With HSE06@PBE, we obtain for a (010) slab of Mg₂Zn₄S₃Te₃ in No. 8 (12.4 Å thin film) an ionization potential (IP) of 5.95 eV.

With PBE+D3(BJ), we obtain for a sheet of Janus SnSSe in P3m1 (2 layers) (remark: doubtful) an ionization potential (IP) of 5.85 eV.

Calculations on the (110) surface of Ba2YNbO6 in Fm-3m (12.0 Å film) with DFT-r2SCAN yield an ionization potential (IP) of 5.41 eV.

With r2SCANh, we obtain for a (100) slab of KAgSb₂S₄ in No. 5 (10.2 Å thin film) an ionization potential (IP) of 5.49 eV.

Calculations on a nanosheet of BiSbBr₆ in No. 146 (1-layer) with DFT (LDA) yield an ionization potential (IP) of 7.02 eV.

With DFT-PBE, we obtain for a (010) slab of SnGeSiN₄ in No. 11 (7.8 Å thin film) an ionization potential (IP) of 5.68 eV.

With PBE0@PBE, we obtain for a nanosheet of γ-gallium selenide in No. 160 (1-layer) an ionization potential (IP) of 6.62 eV. When GaSe (P-6m2) is measured, the ionisation energy is 5.4 eV (ultraviolet photoemission in ultrahigh vacuum).

With DFT-PBE, we obtain for a (010) slab of ordered Sr₀.₆Ca₀.₄O in No. 12 (3.5 Å thin film) an ionization potential (IP) of 2.79 eV.

With DFT-PBE, we obtain for a (10-10) slab of zinc oxide (ZnO) (14.2 Å thin film) an ionization potential (IP) of 5.84 eV. Experimentally, it has an ionisation energy of 8 eV ((10-10) face).

With DFT-HSE06, we obtain for a (110) slab of cadmium telluride (CdTe) (6.8 Å thin film) an ionization potential (IP) of 5.68 eV. Experiment gives it an ionisation energy of 5.78 eV ((110) face).

Calculations on the (110) surface of Na3Bi in Fm-3m (13.4 Å film) with DFT-r2SCAN yield an ionization potential (IP) of 3.47 eV.

Calculations on a nanosheet of tin monoxide (SnO) in No. 31 (N = 4 layers) with rev-vdW-DF2 yield an ionization potential (IP) of 5.14 eV. Measurements on SnO (P4/nmm) find an ionisation energy of 4.65 eV (film, p-type, measured in air, photoelectron spectroscopy in air).

Calculations on Sn substituting for Al in a sheet of AlS (1 in 18) with DFT-HSE06 (remark: doubtful) yield an ionization potential (IP) of 4.09 eV.

Calculations on a (010) slab of YSc₂In₂N₅ in No. 44 (6.9 Å thin film) with DFT-r2SCAN yield an ionization potential (IP) of 4.01 eV.

Calculations on the (11-20) surface of HCdOCl in P63mc (9.1 Å film) with DFT-PBE yield an ionization potential (IP) of 6.97 eV.

With HSEsol, we obtain for a (11-20) slab of ordered Sn₀.₂₅Si₀.₇₅ in No. 156 (4.0 Å film with H-terminated surfaces) an ionization potential (IP) of 5.92 eV.